DFT (r2SCAN) predicts that rock-salt TaC (spin-paired calculation) has a V/N of 11.1 Å³ per atom. Experimentally, TaC (Fm-3m) has a volume of 11.04 Å³/atom (diffraction). DFT (r2SCAN) predicts that Cu2TaAl (No. 8) (spin-paired calculation) has a V/N of 13.7 Å³ per atom.